crystal & symmetry & system & method & remark & result & experiment \\
\hline
CrTi2VC4 & C2/m & -1.6% biaxial strain in the (100) plane & GFN1-xTB (tight binding) & - & volume 8.5 Å³ per atom & - \\
ordered Mo$_{0.5}$W$_{0.5}$N & #164 & - & PET-OMAD-S (machine-learned potential) & - & formation energy -0.51 eV per atom & - \\
yttrium indium nitride (YIn$_2$N$_3$) & #15 & - & PBEsol & - & electron effective mass 0.14 electron masses & - \\
BeCuPI & #25 & at 1 GPa & r2SCAN & - & density of states within about 0.2 eV of the Fermi level 0.268 states/eV per atom; mean Fermi velocity 4.711 10⁵ m/s & - \\
ruthenium hafnium tantalum silicide (Ru$_4$HfTaSi$_4$) & #123 & - & BLYP & - & density of states within about 0.2 eV of the Fermi level 0.566 states/eV per atom & - \\
sodium silver fluoride (NaAgF$_2$) & #123 & - & r2SCAN & - & electron effective mass 0.47 electron masses & - \\
Mo-Co compound Mo$_2$Co & #225 & at 6 GPa & LDA (VWN) & - & density of states within about 0.2 eV of the Fermi level 1.201 states/eV per atom; mean Fermi velocity 3.549 10⁵ m/s & - \\
In$_2$NCl & - & sheet & HSE06@PBE & - & ionization energy 6.08 eV & - \\
PbSi$_6$C$_4$Ge$_3$ & #160 & - & PBE & - & volume 15.2 Å³ per atom & - \\
C40 chromium disilicide & - & - & LDA & without LO-TO splitting & highest zone-center phonon 488 cm⁻¹ & highest zone-centre phonon 456 cm⁻¹ (single crystal, 295 K, circularly polarised Raman) \\
γ-Si3N4 & Fd-3m & - & PBE & - & lowest optical phonon at the zone centre (negative if imaginary) 304.8 cm⁻¹; mean electronic relative permittivity 5.296; long-wavelength refractive index (mean over directions) 2.301; birefringence (extraordinary less ordinary index) 0.000 & Si3N4 (amorphous): electronic permittivity 4.2, refractive index 2 (at 1060 nm, 298 K) \\
layered MnLi$_2$O$_3$ & #12 & under uniaxial strain of -0.8% in the [010] direction & PBE+U & - & calculated band gap 2.73 eV & unstrained MnLi2O3 (C2/m): optical gap 2.03 eV (roughly, at an unstated temperature, from the optical absorption edge) \\
rock salt lanthanum phosphide & #225 & - & PBEsol & - & bulk modulus 78 GPa & bulk modulus 67 GPa \\
La-Ag-Cd-Ga compound La$_2$Ag$_4$CdGa & #166 & - & LDA & - & volume 21.1 Å³ per atom & - \\
Fe-Co-Ni compound Fe$_2$Co$_2$Ni & #160 & - & MACE-MPA-0 (machine-learned potential) & - & lowest optical phonon at the zone centre (negative if imaginary) 67.88 cm⁻¹ & - \\
tantalum platinum silicide (Ta$_3$PtSi$_4$) & #6 & - & PBEsol & - & volume 15.1 Å³ per atom & - \\
TiSiO$_4$ (titanium orthosilicate) & #186 & -0.5% equibiaxial strain in (0001) & revPBE & - & calculated band gap 4.15 eV & - \\
ScBi$_2$SbSe$_2$Te$_4$ & - & sheet, biaxial in-plane strain ε = +3% & HSE06 & - & calculated band gap 1.22 eV & - \\
Zr$_4$C$_3$N & #166 & -0.75% equibiaxial strain in (0001) & revTPSS & - & calculated band gap 0.00 eV & - \\
TiN (titanium nitride) & - & - & PW91 & - & density of states within about 0.2 eV of the Fermi level 0.429 states/eV per atom; mean Fermi velocity 6.946 10⁵ m/s & - \\
ordered AlP$_{0.5}$As$_{0.5}$ & #160 & at 1.5 GPa & PBEsol & - & lattice constant a 3.918 Å; lattice constant c 19.20 Å; density 3.121 g/cm³; mean distance to the nearest neighbour 2.379 Å; shortest distance from P to its first shell of neighbours 2.357 Å; longest distance from P to its first shell of neighbours 2.381 Å & - \\
Lu4Ti3O12 & R-3 & - & SevenNet-0+D3(BJ) (machine-learned potential) & - & elastic constant C44 106.9 GPa; Poisson's ratio (Hill average) 0.267; longitudinal speed of sound in a polycrystal 5.720 km/s; transverse speed of sound in a polycrystal 3.226 km/s; elastic Debye temperature 481.3 K & - \\
SbTe$_4$ & #124 & +0.8% equibiaxial strain in (001) & PBEsol & - & strain normal to the (001) plane -0.768 % & - \\
MoReSe3S & - & sheet & PBEsol & - & density of states within about 0.2 eV of the Fermi level 0.452 states/eV per atom & - \\
calcium tin oxide (CaSn$_3$O$_4$) & - & sheet & HSE06@PBE & - & calculated band gap 2.61 eV & - \\
B1 aluminum antimonide & - & - & PBE & - & density of states within about 0.4 eV of the Fermi level 0.511 states/eV per atom & - \\
ordered Si$_{2.5}$Ge$_{0.5}$N$_4$ & #6 & - & GFN1-xTB (tight binding) & - & hole mass (harmonic mean over directions) 1.848 m_e & - \\
ordered Ge$_{0.5}$Si$_{0.5}$O$_2$ & #5 & under uniaxial strain of -3% in the [001] direction & rigid-ion Morse (force field) & - & volume 16.9 Å³ per atom & - \\
NiAs-type MoN & P63/mmc & +0.5% biaxial strain in the (0001) plane & PET-OMat-S (machine-learned potential) & - & energy relative to the unstrained cell 0.915 meV/atom; mean in-plane stress, positive in tension 2.890 GPa & - \\
Ti3GeO8 & C2 & - & PBEsol & without LO-TO splitting & highest zone-center phonon 1017 cm⁻¹ & - \\
ordered In$_{0.25}$Ga$_{0.75}$Te & #156 & - & rev-vdW-DF2 & - & volume 31.9 Å³ per atom & - \\
Sb4S3Te3 & C2/m & at 3 GPa & PBE+D3(BJ) & - & longest distance from Sb to its first shell of neighbours 3.020 Å; change in volume -6.471 % & - \\